{"compound": "rhombohedral YLaPS", "space_group": "R3m", "system": "substitutional tellurium on the sulfur site, 1 in 7", "method": "HSE06 hybrid DFT", "D(E) averaged from about 0.4 eV below to about 0.4 eV above EF [states/eV per atom]": 0.304}
{"compound": "hexagonal GaHf3C2", "space_group": "P63/mmc", "method": "DFT (PBEsol)", "D(E) averaged from about 0.4 eV below to about 0.4 eV above EF [states/eV per atom]": 0.239}
{"compound": "cubic CoMoVTi", "space_group": "F-43m", "system": "(110) face, 6.3 Å film", "method": "r2SCAN meta-GGA", "E_vac − EF [eV]": 4.58}
{"compound": "monoclinic Pd7Ti3", "space_group": "C2/m", "system": "(100) face, 20.6 Å film", "method": "DFT (PBEsol)", "remark": "doubtful: the average over energy may be far from the value at the Fermi level itself, and can even change the other way", "D(E) averaged from about 0.2 eV below to about 0.2 eV above EF [states/eV per atom]": 0.761}
{"compound": "A15 niobium-germanium", "space_group": "Pm-3n", "system": "substitutional magnesium on the niobium site, 8.33% Mg", "method": "DFT (PBEsol)", "D(E) averaged from about 0.4 eV below to about 0.4 eV above EF [states/eV per atom]": 0.829}
{"compound": "Al2GaAuLa", "system": "(100)-cut slab, about 9 Å thick ({100} on the underlying tetragonal axes), with Sn for the outermost Al", "method": "WC", "E_vac − EF [eV]": 3.92}
{"compound": "ordered Hf0.5Zr0.25Ti0.25Se2", "system": "2D form", "method": "HSE12", "CBM depth below vacuum [eV]": 4.96}
{"compound": "triclinic BiIrO4", "space_group": "P-1", "system": "neutral bismuth monovacancy, 36-atom cell, from the pure elements", "method": "optPBE-vdW", "remark": "doubtful: it includes the strain energy of another functional's geometry", "energy of formation [eV]": 4.49}
{"compound": "Sr2Sb", "space_group": "I4/mmm", "system": "(100) surface, 4.9 Å film", "method": "DFT (PBEsol)", "CBM depth below vacuum [eV]": 2.16}
{"compound": "Pt3TeSe5", "system": "substitutional antimony on the tellurium site in a sheet, 1 in 4", "method": "DFT (PBEsol)", "remark": "doubtful", "E_vac − EF [eV]": 5.54}
{"compound": "tetragonal Sn2YMg", "space_group": "I-42m", "system": "neutral yttrium antisite on the magnesium site, 32-atom cell, from the pure elements", "method": "DFT-LDA", "remark": "doubtful: it includes the strain energy of another functional's geometry", "energy of formation [eV]": -0.85}
{"compound": "keatite (silica)", "space_group": "P43212", "system": "substitutional palladium on the silicon site (site 1 of 2), 1 in 12", "method": "r2SCAN meta-GGA", "total spin moment ms of the cell [μB]": 2, "maximum spin magnetic moment on a single atom [μB]": 0.756}
{"compound": "IrRh5Sn8", "space_group": "P-1", "method": "HSE06 hybrid DFT", "atomic volume [Å³/atom]": 19.8}
{"compound": "monoclinic SnCd2Br6", "space_group": "C2/m", "system": "substitutional aluminum on the cadmium site, 1 in 8", "method": "r2SCAN+rVV10", "remark": "doubtful: it includes the strain energy of another functional's geometry", "substitution energy [eV]": 1.30}
{"compound": "MoPt3Pd3", "system": "(0001) film, about 9 Å thick (on the ordered crystal's own axes), with Au for the outermost Pd", "method": "HSE06 hybrid DFT", "calculated Eg [eV]": 0.00}
{"compound": "rhombohedral Ba4As", "space_group": "R-3m", "system": "substitutional rubidium on the barium site (12-fold site), 1 in 28", "method": "DFT (PBEsol)", "D(E) averaged from about 0.4 eV below to about 0.4 eV above EF [states/eV per atom]": 1.342}
{"compound": "hexagonal AlBaBO3F2", "space_group": "P63/m", "system": "neutral boron monovacancy, 48-atom cell, from the pure elements", "method": "DFT-LDA", "remark": "doubtful: it includes the strain energy of another functional's geometry", "energy of formation [eV]": 12.06}
{"compound": "cubic AlCoIrMn", "space_group": "F-43m", "method": "SevenNet-0 (machine-learned potential)", "atomic volume [Å³/atom]": 13.0}
{"compound": "trigonal magnesium orthosilicate (Mg2SiO4)", "space_group": "P-3m1", "system": "substitutional iron on the silicon site, 1 in 6", "method": "r2SCAN+SOC", "calculated largest energy gap near the Fermi level [eV]": 1.956, "observed": "undoped Mg2SiO4 (Pnma): optical gap = 8.4 eV (optical absorption and reflectivity)"}
{"compound": "rhombohedral AgIrLa2", "space_group": "R-3m", "system": "(11-20) face, 12.6 Å film", "method": "BEEF-vdW", "E_vac − EF [eV]": 3.35}
{"compound": "tetragonal SnTe3", "space_group": "P4/mmm", "method": "WC+SOC", "remark": "doubtful", "average vF [10⁵ m/s]": 8.703}
{"compound": "tetragonal ZnRh2Mg2", "space_group": "P4/mbm", "method": "HSE12s", "remark": "doubtful", "D(E) averaged from about 0.2 eV below to about 0.2 eV above EF [states/eV per atom]": 0.292}
{"compound": "monoclinic ordered ScTa0.5Nb0.5O4", "space_group": "C2", "system": "substitutional nitrogen on the oxygen site (site 4 of 4), 1 in 32", "method": "vdW-DF-C09", "total spin moment ms of the cell [μB]": 1, "maximum spin magnetic moment on a single atom [μB]": 0.621}
{"compound": "trigonal SnHfTe4", "space_group": "P3m1", "method": "DFT-LDA", "D(E) averaged from about 0.4 eV below to about 0.4 eV above EF [states/eV per atom]": 0.415}